{"compound": "MoTaN2", "space_group": "P-6, hexagonal", "system": "niobium replacing tantalum (6-fold site), with 16.7% niobium", "method": "DFT (r2SCAN)", "unit-cell edge length a [Å]": 5.170, "unit-cell parameter c [Å]": 5.760, "mean dopant–neighbour distance over the 6 closest atoms [Å]": 2.167, "relative change in volume per atom [%]": 0.044}
{"compound": "LaCI", "space_group": "C2/m, monoclinic", "method": "PBE+D3(BJ)", "unit-cell edge length a [Å]": 7.570, "lattice parameter b [Å]": 4.121, "unit-cell parameter c [Å]": 10.71, "crystallographic density D_x [g cm⁻³]": 5.533, "average nearest-neighbor distance [Å]": 2.358, "β (conventional cell) [degrees]": 93.58}
{"compound": "iridium oxide", "space_group": "P42/mnm, tetragonal", "method": "DFT (PBE)", "unit-cell edge length a [Å]": 4.540, "unit-cell parameter c [Å]": 3.189, "crystallographic density D_x [g cm⁻³]": 11.32, "average nearest-neighbor distance [Å]": 1.981, "shortest nearest-neighbor distance [Å]": 1.981, "experimental value": "a = 4.48, c = 3.14 Å (tetragonal), density 11.66 g/cm³ (tetragonal)"}
{"compound": "Ga4NbHf", "space_group": "Pmmm, orthorhombic", "system": "tantalum replacing niobium, sublattice concentration 1/6", "method": "DFT (PBE)", "unit-cell edge length a [Å]": 2.923, "lattice parameter b [Å]": 4.071, "unit-cell parameter c [Å]": 8.759, "mean dopant–neighbour distance over the 14 closest atoms [Å]": 2.972, "relative change in volume per atom [%]": 0.060}
{"compound": "gallium antimonide", "system": "selenium replacing antimony, with 6.25% selenium", "method": "DFT (PBE)", "unit-cell edge length a [Å]": 6.215, "mean dopant–neighbour distance over the 4 closest atoms [Å]": 2.659, "relative change in volume per atom [%]": 0.023}
{"compound": "TaScC2", "space_group": "R-3m, rhombohedral", "system": "lead replacing tantalum, sublattice concentration 1/7", "method": "DFT (PBEsol)", "unit-cell edge length a [Å]": 3.212, "unit-cell parameter c [Å]": 15.81, "mean dopant–neighbour distance over the 6 closest atoms [Å]": 2.369, "relative change in volume per atom [%]": 2.762}
{"compound": "RuCoNiGe6", "space_group": "Imm2", "method": "DFT (PBEsol)", "unit-cell edge length a [Å]": 3.988, "lattice parameter b [Å]": 5.734, "unit-cell parameter c [Å]": 12.14, "crystallographic density D_x [g cm⁻³]": 7.832, "average nearest-neighbor distance [Å]": 2.436, "shortest nearest-neighbor distance [Å]": 2.412}
{"compound": "ordered ScIn0.5Ga0.5O3", "space_group": "P-3m1, trigonal", "method": "DFT (PBE)", "unit-cell edge length a [Å]": 3.402, "unit-cell parameter c [Å]": 12.59}
{"compound": "15R-SiC", "space_group": "R3m", "system": "N substituting for C (site 1 of 5), 1 in 20", "method": "DFT (PBEsol)", "unit-cell edge length a [Å]": 3.076, "unit-cell parameter c [Å]": 37.69, "mean dopant–neighbour distance over the 4 closest atoms [Å]": 1.915, "relative change in volume per atom [%]": -0.542}
{"compound": "W3MoS2Se6", "space_group": "P3m1", "method": "PBE+D3(BJ)", "unit-cell edge length a [Å]": 3.247, "unit-cell parameter c [Å]": 25.22}
{"compound": "Mg3STe2", "space_group": "Immm, orthorhombic", "method": "DFT (PBEsol)", "unit-cell edge length a [Å]": 3.984, "lattice parameter b [Å]": 5.690, "unit-cell parameter c [Å]": 12.12, "crystallographic density D_x [g cm⁻³]": 4.352, "average nearest-neighbor distance [Å]": 2.745, "avg. distance from S to its 6 NNs [Å]": 2.702}
{"compound": "beta-bismuth monoiodide", "system": "tellurium replacing iodine (site 1 of 2), sublattice concentration 1/12", "method": "PBE+D3(BJ)", "unit-cell edge length a [Å]": 14.39, "lattice parameter b [Å]": 4.357, "unit-cell parameter c [Å]": 10.58, "mean dopant–neighbour distance over the 2 closest atoms [Å]": 2.959, "relative change in volume per atom [%]": -1.645}
{"compound": "LuRbSe2", "space_group": "R-3m, rhombohedral", "method": "DFT (PBE)", "unit-cell edge length a [Å]": 4.164, "unit-cell parameter c [Å]": 23.94, "experimental value": "a = 4.129, c = 23.614 Å (153 K, X-ray diffraction)"}
{"compound": "strontium nitride fluoride", "system": "slab cut parallel to the (11-20) plane, parent-cubic {110} orientation, with a thickness of about 8 Å", "method": "DFT (PBE)", "unit-cell edge length a [Å]": 6.564, "lattice parameter b [Å]": 6.611, "average nearest-neighbor distance [Å]": 2.445, "distance between the outermost atomic planes [Å]": 5.597}
{"compound": "ordered AlSe0.75S0.25", "space_group": "P3m1, trigonal", "method": "r2SCAN+D3(BJ)", "unit-cell edge length a [Å]": 3.696, "unit-cell parameter c [Å]": 16.29}
{"compound": "NiPdGeSi", "space_group": "Pmm2, orthorhombic", "method": "DFT (PBEsol)", "unit-cell edge length a [Å]": 3.238, "lattice parameter b [Å]": 3.338, "unit-cell parameter c [Å]": 4.963}